At the DFT (r2SCAN) level, zircon-type YAsO4 (I41/amd) shows a high-frequency dielectric constant ε∞ of 3.34, a min ω_opt(Γ) of 92 1/cm and a highest Γ-point phonon frequency including LO–TO splitting of 936 1/cm.

According to r²SCAN+rVV10, CsInSBr2 (Cmce, orthorhombic) has a net magnetization of 0.00 μB per atom.

At the r²SCAN+rVV10 level, H2O (Pca21, orthorhombic) shows an E_f of -1.06 eV per atom. Measurements on H2O (ice, P63/mmc) find a formation enthalpy of -70.4 kcal/mol (273 K, at 0 C, from gaseous H2 and O2).

At the a learned potential, on a structure that the potential relaxed and DFT didn't level, MgSiB (P-6m2, hexagonal) shows a V_MLIP (MLIP-relaxed geometry, not DFT-relaxed) of 13.70 A^3/atom, a ΔEf with both energy and relaxation from an ML potential instead of DFT of 0.026 eV per atom and a machine-learned force field energy above the hull of competing phases (MLFF-optimised geometry, not optimised by DFT) of 173 meV atom⁻¹.

At the DFT (r2SCAN) level, Na2CdGeO4 (Pc, monoclinic) shows a crystallographic density Dx of 4.21 g/cc, an E_compound − E_competing phases of 0 meV atom⁻¹ and a cohesive energy per atom of 4.08 eV per atom.

At the isotropic Eliashberg theory in PBEsol level, ordered LiHg0.5Cd0.5 (F-43m, cubic) shows a Tc (isotropic Migdal–Eliashberg) of 0.7 K.

At the DFT (r2SCAN) level, Ca2Ta2O7 (P21, monoclinic) shows a mean atomic volume of 12.8 A^3/atom. In the lab, Ca2Ta2O7 (Fd-3m) shows a volume of 12.67 Å³/atom (diffraction).

At the DD-RSH-CAM with spin-orbit coupling level, ordered Ag2Se0.5S0.5 (Amm2, orthorhombic) shows a calculated energy band gap of 1.87 eV.

At the DFT (r2SCAN) level, WMo2Te6 (P-6m2, hexagonal) shows a conduction-band effective mass of 0.55 m_0.

At the DFT (r2SCAN) level, Ba2CeZrO6 (C2/m) shows a net magnetization of 0.00 μB per atom.

At the DFT (r2SCAN) level, La2CoCuI (Amm2, orthorhombic) shows a net magnetization of 0.00 μB per atom.

At the r²SCAN+rVV10 level, CrO3 (Ama2, orthorhombic) shows a mean atomic volume of 13.7 A^3/atom. In the lab, CrO3 (Ama2) shows a volume of 14.71 Å³/atom (diffraction).

According to a calculation of effective masses (r²SCAN on HSE06's structure, without spin-orbit coupling), SrInGaO4 (I-4, tetragonal) has a smallest principal effective mass of holes of 0.89 m_0, a hole effective mass in the heaviest direction of 2.97 m_0, a separation ΔE between the top valence band and the next lower band at the hole band edge of 0.48 eV, a smallest r2SCAN-calculated vertical energy difference between the electron band and the next band near the CB edge of 3.55 eV and a minimum splitting between the top two valence bands near the VBM of 0.39 eV.

At the Boltzmann equation in r²SCAN level, KLaPdO3 (C2/m) (temperature: 300) shows an average lattice thermal conductivity at 300 K from the Boltzmann transport equation with r2SCAN of 3.66 W m-1 K-1.

According to DFT (r2SCAN), Na3CuSn2S6 (P63, hexagonal) has a crystallographic density Dx of 3.71 g/cc, an E_compound − E_competing phases of 50 meV atom⁻¹ and a cohesive energy per atom of 3.45 eV per atom.

According to r²SCAN, of the electrons alone, at long wavelengths, NaGaO2 (I-42d, tetragonal) has a refr. index of 1.717 and a birefringence δ of 0.020.